DFT results

| Formula | Space group | Case | lab value | Functional | Volume [Å³/atom] |
|---|---|---|---|---|---|
| rock-salt ScN | Fm-3m | +2.4% biaxial strain in the (001) plane | unstrained ScN (Fm-3m): volume 10.94 Å³/atom (diffraction) | PW91 | 11.9 |
| rhombohedral ZnHgSe2 | R3m | under biaxial strain of +2.4% in the (11-20) plane | - | PBE | 27.7 |